Simulation summary

GFN1-xTB (tight binding) run on In3GaN4 in Cm finished: mean atomic volume = 16 Å^3/atom
GLLB-SC run on 2H-SnS2 in P-3m1, sheet, 4 layers finished: calculated smallest valence-to-conduction band gap at the same k-point = 2.817 eV [experimental value: bulk SnS2 (CdI2 type (C6), P-3m1): smallest direct gap = 2.88 eV (direct transition, optical absorption)]
vdW-DF-C09 run on orthorhombic PtIrSi2 in Pmc2_1, neutral point defect v_Ir, pure-element reservoirs, 32-atom supercell (remark: doubtful: it includes the strain energy of another functional's geometry) finished: energy of formation = 2.4 eV
MACE-MPA-0 (machine-learned potential) run on Sn3GeO8 in Cmmm, neutral H interstitial, 24-atom cell, from the pure elements finished: energy of formation = 0.0 eV
GGA-PBE run on monoclinic SnSiO4 in Cc finished: mean atomic volume = 22 Å^3/atom
GFN1-xTB (tight binding) run on monoclinic SnSiGe4C6 in Cm finished: average electron effective mass = 0.41 m_e
GGA-PBE run on monoclinic MoTiGeSi3 in C2, (100) surface plane, film thickness 8.3 Å finished: work function = 4.5 eV
GGA-PBEsol run on tetragonal Ru2VTa in P4/mmm finished: electronic density of states near the Fermi level (within about 0.2 eV) = 0.976 states/eV per atom, mean Fermi speed = 3.489 10⁵ m/s
r²SCAN run on cubic Cd3Nb in Pm-3m finished: mean atomic volume = 19 Å^3/atom [experimental value: volume = 18.72 Å³/atom (diffraction)]
GGA-PBEsol run on tetragonal BiZnK in P4/nmm, neutral point defect Bi_Zn, pure-element reservoirs, 24-atom supercell (remark: doubtful) finished: energy of formation = 0.7 eV
HSE03 run on vacancy-ordered double perovskite rubidium hexabromostannate, point defect Te_Br, Te doping level: 16.7% finished: calculated largest eigenvalue gap in the neighborhood of the Fermi level = 1.641 eV, calculated HOMO-LUMO energy gap ΔEHL = 0.000 eV, total spin moment per cell = 1.016 Bohr magnetons, maximum site-projected spin moment = 0.500 Bohr magnetons
PET-MAD-S 1.6 (machine-learned potential) run on Pd in Fm-3m, (001) surface, 9.7 Å film finished: γ_surf = 1.7 J/m^2 [experimental value: Pd (fcc, Fm-3m): mean surface energy = 2.1 J/m²]
r²SCAN run on rutile GeO2 in P42/mnm, (101) surface, 4.8 Å film finished: ionisation energy = 8.6 eV
PBE+D3 run on monoclinic CdCaI4 in P2/m, 2D slab, 1 monolayer finished: average electron effective mass = 0.42 m_e
HSE06@PBE run on tetragonal germanium(IV) sulfide in I-42d, (110) surface plane, film thickness 7.9 Å finished: calculated electronic band gap = 3.0 eV [experimental value: bulk GeS2 (amorphous): optical gap = 3.07 eV]
MACE-MPA-0 (machine-learned potential) run on hexagonal CuBi in P6_3/mmc, neutral point defect Cu_Bi, 32-atom supercell, Bi-rich conditions finished: energy of formation = 0.9 eV
PBE0@PBE run on rhombohedral Al3GaO6 in R-3, (11-20) surface plane, film thickness 4.8 Å finished: calculated electronic band gap = 5.4 eV [experimental value: Al3GaO6 (alloy, R-3c): band gap = 7.88 eV (film, XPS energy-loss onset)]
MACE-MPA-0 (machine-learned potential) run on rhombohedral Sn4GeS3Te2 in R3m, (010) surface plane, film thickness 8.3 Å finished: γ_surf = 0.1 J/m^2
GGA-PBEsol run on hcp Cd in P63/mmc, (10-10) surface, 12.7 Å film finished: average nearest-neighbor distance = 2.926 angstrom, film thickness t from the outermost nuclear positions = 10.57 angstrom, separation of the closest pair of atoms = 2.926 angstrom
r²SCAN run on tetragonal CdSnSe2 in P4/mmm finished: cell length a = 4.140 angstrom, c = 5.839 angstrom
GGA-PBEsol run on tetragonal HgCdTe2 in P-4m2 finished: mixing enthalpy with respect to F-43m CdTe and F-43m HgTe = 4.623 meV per atom
LDA run on tetragonal GeSc2Te4 in I-4m2 finished: calculated HOMO-LUMO energy gap ΔEHL = 0.191 eV
GGA-PBE run on NaBiF4 in R-3m, (11-20) surface, 8.2 Å film finished: ionisation energy = 6.6 eV
MACE-MPA-0 (machine-learned potential) run on gamma-cuprous bromide in F-43m, (110) surface plane, film thickness 6.1 Å finished: γ_surf = 0.0 J/m^2
GGA-PBEsol run on rhombohedral GaInPAs in R3m, neutral point defect In_As, pure-element reservoirs, 28-atom supercell (remark: doubtful: it includes the strain energy of another functional's geometry) finished: energy of formation = 2.3 eV
GGA-PBEsol run on tetragonal NiHf4P in P4/mcc, (101) surface plane, film thickness 8.0 Å finished: average nearest-neighbor distance = 2.602 angstrom, film thickness t from the outermost nuclear positions = 6.482 angstrom, separation of the closest pair of atoms = 2.493 angstrom
RPBE run on rhombohedral WZrC2 in R-3m finished: electronic density of states near the Fermi level (within about 0.4 eV) = 0.292 states/eV per atom
GGA-PBEsol run on KNaF2 in R-3m finished: mean atomic volume = 15 Å^3/atom
GGA-PBEsol run on ZrTi2VSi4 in Pmmm finished: cell length a = 3.589 angstrom, cell parameter along the b axis = 4.297 angstrom, c = 7.564 angstrom, D_calc = 4.985 g/cm³, average nearest-neighbor distance = 2.570 angstrom, average nearest-neighbor distance around Zr (CN = 12) = 2.805 angstrom
PET-OMAD-S (machine-learned potential) run on Zr2CSe in R-3m, W substituting for Zr, 1 in 14 finished: substitution energy = 2.8 eV
r2SCAN+rVV10 run on tetragonal Al5CuMoW in P4/mmm, neutral point defect Mo_Cu, 32 atoms/cell finished: electronic density of states near the Fermi level (within about 0.4 eV) = 0.305 states/eV per atom
WC run on monoclinic NiCoSi4 in C2/m finished: electronic density of states near the Fermi level (within about 0.4 eV) = 0.177 states/eV per atom